Computed values

NaLaHfZrO₆ (Cm) was studied in PBEsol, where its mean electron effective mass equals 1.06 m_e.
Within r2SCAN, PtAuSn₈ (C222) is found to have a volume of 24.8 Å³/atom.
CaFeCoAs₂(100) (I4̄m2) (3.9 Å thick film) was studied in PBE (remark: doubtful), where its surface energy equals 1.15 J/m2.
As measured, LaAlO3 (R-3c) has a band gap of 5.6 eV (perovskite). rhombohedral LaAlO3 (R-3c) was studied in PBE0, where its computed band gap equals 6.24 eV.
PtPdTe₄ (P2₁/c) was studied in PBEsol, where its lowest optical phonon at the zone centre (negative if imaginary) equals 50.76 cm⁻¹.
Ga on the Al site (next to 9 Al and 3 Cu) in CuAl₃ (P3̄m1) (on 1 of 27 sublattice sites) was studied in LDA, where its density of states within about 0.4 eV of the Fermi level equals 0.312 states/eV per atom.
Within PBE, Co₂GeSi(100) (P2₁) (8.9 Å thick film) (remark: doubtful: it includes the strain energy of another functional's geometry) is found to have a surface energy of 1.38 J/m2.
Ta₂Mo₂S₅Te₃ (Cm) was studied in PBE+D3(BJ) (remark: doubtful: the average over energy may be far from the value at the Fermi level itself, and can even change the other way), where its density of states within about 0.4 eV of the Fermi level equals 0.451 states/eV per atom.
Within PBEsol, delafossite silver indium oxide(112̄0) (9.9 Å thick film) is found to have an ionization energy of 5.12 eV.
ZrPtS2Se2 (P3m1) was studied in rev-vdW-DF2, where its density of states within about 0.4 eV of the Fermi level equals 0.142 states/eV per atom.
Co₃Ir (Pmm2) was studied in r2SCAN, where its density of states within about 0.4 eV of the Fermi level equals 0.857 states/eV per atom, its spin polarisation near the Fermi level equals -47.60 % and its largest spin moment on one atom equals 2.070 μB.
Experiment gives MoSeS (P3m1) a band gap of 1.96 eV (film, 1 layer, 13 K, scanning tunnelling spectroscopy). molybdenum sulfide selenide (MoSeS) (C2/m) was studied in HSE06@PBE, where its computed band gap equals 1.35 eV.
Within HSE06, a sheet of tetradymite-type Sb2SeTe2 (R-3m) (3 layers) is found to have an ionization energy of 4.80 eV.
ScAlAs₂(112̄0) (R3̄m) (7.6 Å thick film) was studied in PBEsol (remark: doubtful: the gap is so narrow that the bands may be crossed or inverted), where its computed band gap equals 0.11 eV.
Measurements on bulk Ga2S3 (Cc) find a band gap of 3.2 eV. Within PBE, monoclinic gallium(III) sulfide(010) (6.4 Å thick film) is found to have a computed band gap of 2.07 eV.
A film with its surfaces parallel to the (101̄0) planes of tungsten mononitride (WN) (t ≈ 8 Å, outermost W atoms replaced with Ta) was studied in PBE, where its density of states within about 0.2 eV of the Fermi level equals 0.668 states/eV per atom.
Within PBE, Pb on the Bi site in Zr₂Rh₂BiSb (R3m) (on 1 of 4 sublattice sites) is found to have a substitution energy of 0.85 eV.
Within LDA, YCu2Ge2 (I4/mmm) is found to have a density of states within about 0.2 eV of the Fermi level of 0.228 states/eV per atom.
Within PET-MAD-S 1.6 (machine-learned potential), AgMg2GaS4 (Pmn21) is found to have a formation energy of -1.17 eV/atom.
Within vdW-DF-cx, SnPtS2Se2 (Pm) is found to have a computed band gap of 0.21 eV.
Ti₂MoWS₈ (Pm) was studied in r2SCAN+rVV10, where its density of states within about 0.4 eV of the Fermi level equals 0.279 states/eV per atom.
A neutral vacant S site (next to 4 Al) in AgAl₅S₈ (F4̄3m) (28-atom cell, μ_i = μ_i(pure element)) was studied in vdW-DF-cx (remark: doubtful: it includes the strain energy of another functional's geometry), where its formation energy equals 4.06 eV.
A neutral vacant Zn site (site 3 of 3) in zinc orthotellurate (Zn₃TeO₆) (R3) (40 atoms per supercell) was studied in r2SCAN, where its net spin moment of the cell equals 2 μB and its largest spin moment on one atom equals 0.147 μB.
CsKPt4Se6 (R3m) was studied in PET-MAD-S 1.6 (machine-learned potential), where its bulk modulus equals 25 GPa.